DFT results

According to AM05, TiIn (Pm-3m, No. 221) has an avg. Fermi velocity v_F of 2.286 10⁵ m/s.

At the HSE06 level, BAs (Fmm2) shows a theoretical band gap of 0.4 eV. Experimentally, BAs (zincblende, F-43m) has a band gap of 1.83 eV (single crystal, UV-Vis transmission).